Simulation summary

C14H24Si2 (C2/m), pressurized to 2 GPa | rVV10 | volume: 8.5 Å³/atom; vs experimental value: C14H24Si2 (C2/m) at ambient pressure: volume 10.27 Å³/atom (173 K, diffraction)
TiVS4 (P-3m1) | r²SCAN+D3(BJ)-ATM | volume: 18.4 Å³/atom
Pb4MgS3Se2 (I4mm) | r²SCAN | volume: 26.4 Å³/atom
Hf3Zr2In3 (Immm) | HSE | volume: 22.0 Å³/atom
Hf6RhPb2 (P-62m) | GGA-PBEsol | volume: 21.1 Å³/atom
CdHg3STe3 (Amm2) | SCAN | volume: 32.2 Å³/atom
Zr2IrNi3Si4 (P-4m2) | GGA-PBEsol | volume: 13.8 Å³/atom
Ag3Ga2InSeS5 (P1) | GGA-PBEsol | volume: 22.4 Å³/atom
PdTe2Br6 (P-1) | HSE06+D3 (remark: doubtful: it relaxed to a cell whose proportions differ from the given one's by over 8%) | volume: 35.8 Å³/atom
Cr2B3 (Cmcm), -0.5% [010] uniaxial strain | r²SCAN | volume: 7.7 Å³/atom; vs experimental value: unstrained Cr2B3 (Cmcm): volume 8.10 Å³/atom (diffraction)
CaNiF6 (R-3), ε_biax = +3.6% in the (11-20) plane | HSE | volume: 14.5 Å³/atom
C6H7FO3 (P1) | HSE06+D3 | volume: 8.3 Å³/atom; vs experimental value: volume 8.39 Å³/atom (150 K, diffraction)
Co4Ag3 (R-3m), -0.75% [11-20] uniaxial strain | GGA-PBEsol | volume: 13.2 Å³/atom
NiPdIn2 (Pmm2) | r²SCAN+rVV10 | volume: 16.1 Å³/atom
Hg5S2Te3 (I-4m2) | r²SCAN | volume: 31.6 Å³/atom
NaAlSiS4 (I-4) | HSE | volume: 23.7 Å³/atom
In6S7 (P21/m) | GGA-PBEsol | volume: 22.5 Å³/atom; vs experimental value: volume 22.86 Å³/atom (diffraction)
MgY2Ag (I-4m2) | PET-OMAD-S (machine-learned potential) | volume: 24.6 Å³/atom
Pb2HgS2Cl2 (C2/m) | SevenNet-l3i5 (machine-learned potential) | volume: 32.3 Å³/atom
Ba8LaYN10 (P4) | MACE-MPA-0 (machine-learned potential) | volume: 22.2 Å³/atom
Fe2Ni (Cmcm) | PET-OMat-S (machine-learned potential) | volume: 11.4 Å³/atom
ScZr2Au3Al3 (Amm2), ε_biax = -1% in the (001) plane | MACE-MPA-0 (machine-learned potential) | volume: 18.6 Å³/atom
PdSn3 (Cmce), ε_biax = +2% in the (100) plane | r²SCAN | volume: 23.6 Å³/atom; vs experimental value: unstrained PdSn3 (Cmce): volume 22.45 Å³/atom (diffraction)
MgIn2GeN4 (I-42m) | PET-OMat-S (machine-learned potential) | volume: 14.0 Å³/atom